compound, symmetry, case, method, remark, result, measured
Ca3Zn3Ga2(010) slab, Cmcm, -, r2SCAN meta-GGA, -, non-dissociative N2 adsorption energy with the r2SCAN functional -0.47 eV, -
BaB2Se6(001) slab, Cmce, -, r2SCAN meta-GGA, -, ionization potential (IP) 5.80 eV, -
Ta2WRe, Fm-3m, dilute Cu solute, r2SCAN meta-GGA, -, ΔH_sol(Cu) 0.89 eV; solution energy of Cu at the solubility limit 0.89 eV; Cu solute misfit volume ΔV -2.5 Å3; enthalpy of solution at saturation relative to that from the pure element 0.00 eV, -
Mg2ZnO3, Immm, (130) surface, the study of adsorption in HSE06+D4 (starting from r2SCAN's structures), -, ΔE_ads(H2O) at the HSE06-D4 level -0.63 eV, -
Li2Tb2Ni15, R-3m, -, r2SCAN meta-GGA, -, formation energy per atom -0.20 eV/atom, -
MoGe2, P6_222, -, r2SCAN meta-GGA, -, mass density 8.88 g/cc; energy relative to the most stable decomposition products 93 meV/atom; cohesion energy 4.51 eV/atom, "MoGe2 (β, MoSi2 type, I4/mmm): density = 8.91 g/cm³ (X-ray)"
Mn3Co20B6, Fm-3m, -, r2SCAN meta-GGA, -, formation energy per atom -0.13 eV/atom, -
Sr4Pt, Cmce, -, r2SCAN meta-GGA, -, mass density 3.94 g/cc; energy relative to the most stable decomposition products -1 meV/atom; cohesion energy 3.04 eV/atom; electronic density of states at the Fermi level N(E_F) 0.64 per eV per atom, -
SbS, Pbcn, -, r2SCAN+D4, -, average volume per atom 26.1 Å³ per atom, -
CaCuAs2, Pnma, -, r2SCAN meta-GGA, -, mass density 5.28 g/cc; energy relative to the most stable decomposition products 28 meV/atom; cohesion energy 3.61 eV/atom; electronic density of states at the Fermi level N(E_F) 0.50 per eV per atom, -
Ho3AlC3, Pmma, -, r2SCAN+D4, -, formation energy per atom -0.55 eV/atom, -
In3GaTe4, I-42m, (110) surface, RPBE, may be polar, surface energy per unit area 0.22 J/m2, -
CaCuF4, I4/mcm, -, HSE06 hybrid DFT, the magnetic order is undecided, largest atomic magnetic moment 0.82 μB; saturation magnetization 0.00 T; energy gain of the FM state over the most stable alternative spin configuration -1 meV per magnetic atom, -
ZrGeO4, I4_1/amd, -, HSE06 hybrid DFT, -, average volume per atom 11.7 Å³ per atom, ZrGeO4 (I41/a): volume = 10.41 Å³/atom (diffraction)
Pb2HgO2(SO4), P-1, -, HSE06 hybrid DFT, -, theoretical E_g (direct) 4.05 eV; theoretical E_g^SOC 3.80 eV, -
Al2SiTe, I-42d, -, r2SCANh, -, theoretical E_g (direct) 1.70 eV; theoretical E_g^SOC 1.58 eV; mass density 3.31 g/cc, -
Al2VO4, Imma, -, r2SCAN+U, -, shear modulus μ 111 GPa; Young modulus 285 GPa, -
Bi2O2(SO4), C2/c, Ge on Bi's site, "the study of a defect (r2SCAN, against HSE06's band edges)", -, defect formation energy at mid-gap under the most favorable growth conditions 1.99 eV, -
FeB-type TiSi, Pnma, neutral Si vacancy, r2SCAN with the RPA's correction, -, RPA-corrected E_vac (most electronegative element) 2.59 eV, -
Y4C3, Pm-3m, no spin, r2SCAN meta-GGA, -, mass density 4.99 g/cc; cohesion energy 5.86 eV/atom; electronic density of states at the Fermi level N(E_F) 0.606 per eV per atom, -
Ti3Cu4Al2, P6_3/mcm, -, r2SCAN meta-GGA, -, largest atomic magnetic moment 1.02 μB; saturation magnetization 0.39 T; abs((N_↑ − N_↓)/(N_↑ + N_↓)) at E_F 9 %; energy gain of the FM state over the most stable alternative spin configuration 26 meV per magnetic atom, -
CsLuHgTe3(010) slab, Cmcm, -, r2SCAN+rVV10, -, ionization potential (IP) 2.73 eV, -
TaMnCo4, F-43m, -, r2SCAN meta-GGA, -, mass density 10.62 g/cc; energy relative to the most stable decomposition products 36 meV/atom; cohesion energy 5.17 eV/atom; electronic density of states at the Fermi level N(E_F) 0.85 per eV per atom, -
La2Te2S, Cmc2_1, -, "the study of doping limits (r2SCAN+rVV10, against HSE06's band edges)", -, "upper limit of the Fermi level under n-type doping, measured down from the CBM -0.55 eV; p-type pinning energy relative to the VBM 0.36 eV; larger of the n-type and p-type doping limits 0.36 eV", -